We ran DFT-PBEsol on Co3Sn2S2 (R-3m) (remark: doubtful: the moment doesn't fit the electron count, so bands are partly filled on this k-mesh) and found that its largest spin moment on one atom is 0.307 μB. When it is measured, the ordered moment is 0.33 μB (rhombohedral shandite, single crystal, for Co, 10 K, SQUID hysteresis loop).

When a 2D slab of orthorhombic SnO (Pmn2_1) (2 layers) is calculated with PBE+D3(BJ), the mean distance to the nearest neighbour is 2.141 Å, the height between the outermost atoms is 8.374 Å and the mean spacing of the layers is 5.708 Å.

When monoclinic WMo2S6 (Cm) is calculated with PBE+D3(BJ), the volume is 17.2 Å³/atom.

When RuWO5 (Pm) is calculated with DFT-PBE, the lattice constant a is 3.941 Å, the lattice constant b is 3.765 Å, the lattice constant c is 6.525 Å, the density is 6.564 g/cm³, the mean distance to the nearest neighbour is 1.895 Å and the mean distance from Ru to its 6 nearest neighbours is 1.978 Å.

When trigonal AlGaIn2P4(11-20) surface (P3m1) (4.0 Å film) is calculated with DFT-PBEsol, the electron affinity is 3.63 eV.

We ran MACE-MPA-0 (machine-learned potential) on a neutral La-on-Bi antisite in LaBiAl2O6 (I-42m) (40-atom cell, from the pure elements) and found that its formation energy is -6.42 eV.

When the (001) surface of TiMoSi4 (P2/c) (11.8 Å film) is calculated with DFT (LDA), the density of states within about 0.2 eV of the Fermi level is 0.471 states/eV per atom.

When Sn_As (next to 4 Ga) in trigonal AlGa2PAs2 (P3m1) (1 in 8) is calculated with DFT-PBE (remark: doubtful: the moment doesn't fit the electron count, so bands are partly filled on this k-mesh), the net spin moment of the cell is 0.555 μB and the largest spin moment on one atom is 0.065 μB.

We ran DFT-PBEsol on O_N (next to 1 Hf and 5 Ti) in tetragonal ordered Hf0.4Ti0.6N (I4/mmm) (20% O) and found that its density of states within about 0.4 eV of the Fermi level is 0.415 states/eV per atom.

We ran PET-OMat-S (machine-learned potential) on trigonal AlGaInSb3(11-20) surface (P3m1) (6.6 Å film) and found that its surface energy is 0.43 J/m2.

When tetragonal CuAg (P4/nmm) is calculated with DFT-r2SCAN, the lattice constant a is 2.821 Å and the lattice constant c is 7.241 Å.

When a sheet of WMoTe4 (Pmn21) (2 layers) is calculated with DFT-PBE, the work function is 4.33 eV.

When trigonal Bi2Pt (P31m) is calculated with DFT-PBEsol, the density of states within about 0.4 eV of the Fermi level is 0.416 states/eV per atom.

When neutral V_Br in trigonal CaH12O6Br2 (P321) (42-atom cell, from the pure elements) is calculated with MACE-MPA-0 (machine-learned potential), the formation energy is 1.99 eV.

When a 2D slab of hexagonal SiC (P-6m2) (2 layers) is calculated with DFT-HSE06, the theoretical band gap is 2.80 eV. In experiments on bulk SiC (α, P63mc), the band gap is 3.03 eV (0 K).

When tetragonal ordered Mg0.5Cd0.5Te(110) surface (I-42d) (4.6 Å film) is calculated with MACE-MPA-0 (machine-learned potential), the surface energy is 0.21 J/m2.

We ran DFT-PBE on monoclinic MoW3S5Se3 (Pm) and found that its theoretical band gap is 0.94 eV.

We ran DFT-r2SCAN on trigonal ordered In0.5Al0.5Sb(11-20) surface (P3m1) (8.9 Å film) and found that its electron affinity is 3.83 eV.

When orthorhombic ZrHfC(100) surface (Pmn2_1) (10.0 Å film) is calculated with PET-OMat-S (machine-learned potential), the surface energy is 2.29 J/m2.

When V substituting for Mo in W4Mo (R-3m) (1 in 7) is calculated with DFT-r2SCAN, the density of states within about 0.4 eV of the Fermi level is 0.450 states/eV per atom.

We ran MACE-MPA-0 (machine-learned potential) on a neutral Se vacancy in a sheet of In2SeS (36-atom cell, from the pure elements) and found that its formation energy is 2.11 eV.

We ran optB88-vdW on the (110) surface of HfZrN2 (P4/mmm) (9.0 Å film) and found that its density of states within about 0.2 eV of the Fermi level is 0.420 states/eV per atom.

We ran r²SCAN+rVV10 on a 2D slab of monoclinic BiSb5Se3Te6 (Cm) (1 layer) and found that its formation energy is -0.16 eV/atom.

We ran DFT-PBE on VNbO4 (Imm2) (remark: doubtful: it includes the strain energy of another functional's geometry) and found that its formation energy is -2.45 eV/atom.

We ran DFT-PBEsol on neutral V_Ni in tetragonal NiPtFeMn (P4mm) (32-atom cell) and found that its density of states within about 0.4 eV of the Fermi level is 0.918 states/eV per atom, its spin polarisation near the Fermi level is -27.61 %, its net spin moment of the cell is 58.37 μB and its largest spin moment on one atom is 3.431 μB.

We ran RPBE on neutral Cu_i in tetragonal Mo2PbCaO8 (I-4) (24-atom cell, from the pure elements) (remark: doubtful: it includes the strain energy of another functional's geometry) and found that its formation energy is 3.54 eV.

We ran TPSS on the (010) surface of SnGe2Te3 (Cm) (4.3 Å film) (remark: doubtful: it includes the strain energy of another functional's geometry) and found that its surface energy is 0.18 J/m2.

We ran DFT-r2SCAN on neutral V_Nb (next to 2 As and 4 P) in orthorhombic ordered NbAs0.5P0.5 (Imm2) (36-atom cell, from the pure elements) and found that its formation energy is 4.25 eV.

We ran DFT-r2SCAN on a 2D slab of GaAlSeS (remark: doubtful: the cell and its end members may not have kept one structure) and found that its energy of mixing from Al2SeS and Ga2SeS as such sheets is -29.47 meV/atom.

We ran SCAN on a neutral W-on-Mo antisite in WMoS4 (P-6m2) (24-atom cell, from the pure elements) (remark: doubtful: it includes the strain energy of another functional's geometry) and found that its formation energy is 0.31 eV.

We ran DFT-PBEsol on a 2D slab of Sc3Sb5Te12 (remark: doubtful) and found that its electron affinity is 4.30 eV.

We ran SevenNet-l3i5 (machine-learned potential) on trigonal CrMo3N4(10-10) surface (P-3m1) (7.3 Å film) and found that its surface energy is 1.91 J/m2.